Simulation summary

Pb$_{3}$Y$_{5}$ (P6$_{3}$/mcm, hexagonal) | r2SCAN | formation energy: -0.74 eV/atom; vs experiment: formation enthalpy = -519 kJ/mol (give or take 0.037, by direct synthesis calorimetry)
kotoite-type nickel orthoborate | PBE+D3 (remark: D3 may have made this false) | a-axis length: 4.458 Å | lattice constant b: 5.427 Å | unit-cell parameter c: 8.294 Å; vs experiment: a = 4.459, b = 5.396, c = 8.297 Å (diffraction, on the paper's own axes)
BaFeO$_{10}$Si$_{4}$ (P4/ncc, tetragonal) | B3LYP | spin magnetic moment of Fe: 3.44 μB
Hg3AsS4Cl (P63mc) | r2SCAN | formation energy: -0.32 eV/atom